DFT results

rhombohedral AlCu (space group #166) (+2.4% [0001] uniaxial strain) was studied in EAM (force field), where its volume equals 13.2 Å^3/atom. Measurements on unstrained AlCu (C2/m) find a volume of 14.03 Å³/atom (diffraction).
rhombohedral AlIn5N6 (space group #146) (biaxially strained by -2.4% in the (0001) plane) was studied in HSE06@PBE, where its theoretical band gap Eg equals 1.07 eV.
Within r2SCAN meta-GGA, orthorhombic C3Nb2Ta (space group #71) is found to have a lattice parameter a of 3.164 angstrom, a unit-cell parameter b of 4.478 angstrom, a c of 9.499 angstrom, a calculated density of 9.939 g/cc, an average nearest-neighbor distance of 2.230 angstrom and a shortest Ta–X distance (X in the first shell) of 2.221 angstrom.
antifluorite Li2Te (space group #225) was studied in GW (G0W0 from PBE), where its theoretical lowest direct band-gap energy E_dir equals 4.513 eV.
Within MACE-MPA-0+D3(BJ) (machine-learned potential), orthorhombic Ca2In2O5 (space group #46) is found to have a volume of 14.4 Å^3/atom.
rhombohedral ordered CoGe0.25Si0.75 (space group #146) was studied in PET-OMat-S (machine-learned potential), where its volume equals 11.3 Å^3/atom.
rhombohedral ordered Hf0.5Zr0.5C (space group #166) was studied in GGA-PBEsol, where its volume equals 12.5 Å^3/atom.
monoclinic ordered Ge1.5Si1.5N4 (space group #5) (uniaxial strain ∥ [001]: +2.4%, transverse dimensions constant) was studied in GGA-PBEsol, where its static k value equals 10.7.
tetragonal O6Pb2SnZr (space group #99) was studied in r2SCAN meta-GGA, where its lattice parameter a equals 5.816 angstrom, its c equals 4.194 angstrom, its calculated density equals 8.431 g/cc, its average nearest-neighbor distance equals 2.141 angstrom and its d_min(Pb–any atom) equals 2.590 angstrom.
ZrSi5N8 (space group I-4) (+0.8% uniaxial strain along [100]) was studied in HSE06@PBE, where its theoretical lowest direct band-gap energy E_dir equals 4.543 eV.
orthorhombic ordered Ge0.75Si0.25O2 (space group #71) was studied in GLLB-SC, where its directionally averaged hole effective mass (harmonic mean) equals 1.428 mₑ.
Within RPBE, hexagonal Ag3Co (space group #187) is found to have an electronic density of states near the Fermi level (within about 0.2 eV) of 0.706 states/eV per atom, an average Fermi velocity of 4.563 10⁵ m/s, a near-EF spin polarization of -59.08 % and a max. atomic spin moment ms of 1.871 μB.
Within GGA-PBEsol, cubic Cd3Na2Se4 (space group #215) is found to have a K0 of 36 GPa.
Within revPBE, cubic Ag4BrN (space group #215) is found to have a lowest optical phonon frequency at Γ (imaginary shown as negative) of 10.61 cm^-1.
hexagonal NbP (space group #194) was studied in GGA-PBE, where its electronic density of states near the Fermi level (within about 0.2 eV) equals 0.522 states/eV per atom, its average Fermi velocity equals 4.184 10⁵ m/s, its structural energy difference relative to the I41md form equals 451.0 meV/atom, its Hill shear modulus equals 39.67 GPa, its Hill-averaged Young's modulus equals 108.6 GPa and its Poisson's ratio (Hill) equals 0.368.
Within HSE06 hybrid DFT, LaYO3 (space group P3m1) (at 5 GPa) is found to have a theoretical lowest direct band-gap energy E_dir of 5.915 eV.
Within GGA-PBEsol, a two-dimensional crystal of SbSe4V (uniaxial strain of +1.6% in the sheet plane, transverse to the shortest primitive vector, no Poisson relaxation) (remark: doubtful) is found to have a near-EF spin polarization of 34.66 %.
Within GGA-PBEsol, hexagonal ordered MnSe0.5Te0.5 (space group #187) is found to have an enthalpy of formation of -0.19 eV atom⁻¹.
Within r2SCAN meta-GGA, wolframite NiO4W (+1.5% [001] uniaxial strain) (remark: doubtful) is found to have a directionally averaged hole effective mass (harmonic mean) of 1.571 mₑ.
cubic ordered Cd0.5Zn0.5 (space group #227) was studied in r2SCAN meta-GGA (remark: without LO-TO splitting), where its maximum zone-center phonon frequency (no LO-TO splitting) equals 119 cm^-1.
Within RPBE, CoNiCuGa (space group F-43m) is found to have an electronic density of states near the Fermi level (within about 0.2 eV) of 1.354 states/eV per atom, an average Fermi velocity of 2.256 10⁵ m/s, a near-EF spin polarization of -66.65 % and a max. atomic spin moment ms of 1.188 μB.
ZrTi3Si4 (space group Pm) was studied in PET-OMat-S (machine-learned potential), where its lowest optical phonon frequency at Γ (imaginary shown as negative) equals 159.1 cm^-1.
Within r2SCAN meta-GGA, trigonal Al2NP (space group #156) (biaxially strained by +1% in the (0001) plane) is found to have a volume of 15.2 Å^3/atom.
rhombohedral CdCl3Cs (space group #160) (in the CsGeCl3 lattice) was studied in r²SCAN+rVV10, where its theoretical lowest direct band-gap energy E_dir equals 2.716 eV. Measurements on unstrained CdCl3Cs (P63/mmc) find an optical gap of 4.75 eV (optical absorption).